When Na3MoO3F3 (space group R3, #146) is calculated with DFT-PBEsol, the lowest q = 0 optical phonon frequency ν_opt (minus sign if imaginary) is 123.7 cm⁻¹, the one-third of the trace of the high-frequency dielectric tensor is 2.545, the zero-frequency electronic refractive index (directional average) is 1.595 and the extraordinary minus ordinary refractive index is -0.093. We ran r²SCAN+D4+SOC on K2AuBr2Cl2 (space group Cmmm, #65) (-0.5% equibiaxial strain in (001)) and found that its average volume per atom is 30.6 A^3/atom. When K2PtTe2 (space group Immm, #71) is calculated with DFT-r2SCAN, the volumetric mass density is 5.366 g/cc, the average nearest-neighbor distance ⟨dNN⟩ is 2.997 Å, the length of lattice vector a is 3.986 Å, the length of lattice vector b is 7.949 Å, the unit cell dimension c is 10.32 Å and the average of the 2 shortest interatomic distances from the Te site is 2.656 Å. When ordered Sr2AsCl0.5Br0.5 (space group P2/m, #10) (-1% equibiaxial strain in (100)) is calculated with WC, the calculated smallest direct gap is 1.203 eV. We ran HISS on Ca2LaSc (space group P4mm, #99) (with the lattice vectors of Ca2LaY) and found that its calculated VBM–CBM gap is 0.00 eV. When SrAl2GaGe (space group Imm2) is calculated with DFT-PBEsol, the ρ(300 K) is 24.8 μΩ·cm. We ran DFT-HSE06 on BeHg2STe2 (space group P6_3mc, #186) and found that its calculated VBM–CBM gap is 0.00 eV. When Lu2TeH4 (space group R-3m, #166) is calculated with MACE-MPA-0 (machine-learned potential), the bulk modulus K is 79 GPa. When Ba2MgS2Cl2 (space group I4/mmm, #139) is calculated with DFT-PBEsol, the lowest q = 0 optical phonon frequency ν_opt (minus sign if imaginary) is 35.51 cm⁻¹, the one-third of the trace of the high-frequency dielectric tensor is 4.152 and the zero-frequency electronic refractive index (directional average) is 2.038. When CaMgSe2 (space group R-3m, #166) is calculated with DFT-r2SCAN, the formation energy is -1.87 eV atom⁻¹. When RbScC2S4O2 (space group P-1) is calculated with mBEEF (remark: doubtful), the CBM effective mass is 1.12 m₀. We ran DFT-r2SCAN on Y4Te3SeS3 (space group C2) and found that its CBM effective mass is 0.43 m₀. When Na2CdZrO4 (space group I-4, #82) is calculated with AK13, the one-third of the trace of the high-frequency dielectric tensor is 2.832, the zero-frequency electronic refractive index (directional average) is 1.683 and the extraordinary minus ordinary refractive index is 0.069. We ran DD-RSH-CAM on Sr2ThLi2Se5 (space group C2/m, #12) and found that its calculated VBM–CBM gap is 2.43 eV. We ran DFT-PBEsol on ordered GeS0.75Se0.25 (space group P4/mmm, #123) and found that its lowest q = 0 optical phonon frequency ν_opt (minus sign if imaginary) is -101.2 cm⁻¹. When LaAgSb (space group P-6m2, #187) is calculated with BEEF-vdW, the formation energy is -0.69 eV atom⁻¹. We ran DFT-HSE06 on Zr3Au6Fe2Co (space group C2/m, #12) and found that its formation energy is 0.15 eV atom⁻¹. When LuFCl2 (space group C2/c, #15) (pressurized to 4 GPa) is calculated with DFT-PBEsol, the average volume per atom is 18.0 A^3/atom. We ran DFT-HSE06 on CSi7 (space group R3m, #160) and found that its calculated VBM–CBM gap is 0.00 eV. We ran DFT-PBEsol on KVTe3 (space group C222_1, #20) and found that its bulk modulus K is 24 GPa. We ran HSE06+BSE on ordered Mg0.75Cd0.25Te (space group P-43m, #215) (pressurized to 4 GPa) and found that its index of refraction at 589 nm (excitons included) is 2.803. When Sr2LaTaO6 (space group R-3, #148) is calculated with DFT-HSE06, the CBM effective mass is 0.65 m₀. When ordered In0.2Ga0.8P0.2As0.8 (space group R3m, #160) (+1.5% equibiaxial strain in (0001)) is calculated with PET-OMAD-S+D3(BJ) (machine-learned potential), the strain energy per atom is 4.246 meV atom⁻¹ and the half-trace of the in-plane stress tensor (compression negative) is 2.002 GPa. We ran DFT-r2SCAN on o-hafnium dioxide (space group Pca2_1, #29) (under uniaxial strain of +1% in the [100] direction) and found that its average volume per atom is 11.2 A^3/atom. Experimentally, unstrained HfO2 (P21/c) has a volume of 11.53 Å³/atom (diffraction).